Simulation summary

LDA gives a thin film exposing the (100) face of TiFePt2 (t_film ≈ 8 Å, surface ∥ parent {110}_tet, Ru replacing the outermost Fe) a near-Fermi-level density of states (DOS, window half-width ≈ 0.2 eV) of 0.987 states/eV per atom, an electron spin polarization in an energy window around E_F of -21.01 % and a largest local spin magnetic moment μ_spin of 2.405 Bohr magnetons.
HSE06 predicts that hexagonal Na3Ba3AsSb2 (P-62m, No. 189) has a unit-cell edge length a of 8.410 Å, a c-axis length of 4.977 Å, a volumetric mass density of 4.355 g/cc, a mean nearest-neighbour distance of 3.269 Å and a shortest interatomic distance of 3.179 Å.
r2SCAN predicts that monoclinic CaMgHg2Al2 (C2/m, No. 12) has a near-Fermi-level density of states (DOS, window half-width ≈ 0.4 eV) of 0.326 states/eV per atom.
PBEsol gives a rhombohedral ordered ScAs0.5Sb0.5(11-20) slab (R-3m, No. 166) (7.9 Å slab) a workfunction of 4.2 eV.
r2SCAN gives the neutral Na vacancy in rhombohedral NaIrPb2O6 (R3, No. 146) (40-atom supercell) a near-Fermi-level density of states (DOS, window half-width ≈ 0.4 eV) of 0.401 states/eV per atom.
r2SCAN predicts that monoclinic CdHg5S3Se3 (Cm, No. 8) has a mean atomic volume of 28 Å³/atom.
r2SCAN gives tetragonal ordered Mo2.5W0.5Si (P-4m2, No. 115) a transverse wave speed c_T in a polycrystalline solid of 3.741 km/s and a θ_D^el of 507.3 K.
PBEsol gives tetragonal ZrGeO4 (P4/nbm, No. 125) a Hill shear modulus of 76.34 GPa, a VRH-averaged elastic modulus E of 206.5 GPa, a maximum zone-centre phonon frequency ω_max of the modelled cell of 778.4 cm-1, a Poisson's ratio from the Hill-averaged bulk and shear moduli of 0.353, a longitudinal sound velocity v_l (polycrystalline) of 7.387 km/s and a transverse wave speed c_T in a polycrystalline solid of 3.524 km/s.
r2SCAN predicts that tetragonal In2CS (P-4m2, No. 115) has a C44 of 44.48 GPa, a Poisson's ratio from the Hill-averaged bulk and shear moduli of 0.306, a longitudinal sound velocity v_l (polycrystalline) of 5.034 km/s, a transverse wave speed c_T in a polycrystalline solid of 2.662 km/s and a θ_D^el of 322.4 K.
r²SCAN+D3(BJ)-ATM+SOC predicts that a neutral Al-on-Mg antisite (14-fold site) in Mg4La5Al (P4/mmm) (40-atom cell) has a near-Fermi-level density of states (DOS, window half-width ≈ 0.4 eV) of 0.914 states/eV per atom.
PBEsol predicts that a Li dopant on a Nb site in fergusonite YNbO4 (on 1 of 8 sublattice sites) has a calculated widest gap in the density of states around E_F of 3.047 eV and a calculated occupied-unoccupied gap of 0.486 eV. In the lab, undoped YNbO4 (C2/c) shows a band gap of 4.1 eV (powder, absorption edge and luminescence excitation).
optB86b-vdW gives rhombohedral Co2MoSi3 (R3m, No. 160) (remark: doubtful: it includes the strain energy of another functional's geometry) a formation energy per atom of -0.4 eV per atom.
vdW-DF3-opt2 predicts that a nanosheet of orthorhombic WMoS2Se2 (Pmc2_1, No. 26) (layer count 2) has an EA of 4.3 eV.
LDA gives a nanosheet of monoclinic Hf3SnS8 (P2/m, No. 10) (1-layer slab) an EA of 6.0 eV.
r²SCAN+SOC gives a Cd dopant on a Ga site in monoclinic BaMnGa2Ge (P2/m, No. 10) (on 1 of 12 sublattice sites) a near-Fermi-level density of states (DOS, window half-width ≈ 0.4 eV) of 0.370 states/eV per atom.
r²SCAN+D3(BJ) gives a sheet of Sr2SeBr2 (R-3m) (1 layer) a formation energy per atom of -2.5 eV per atom.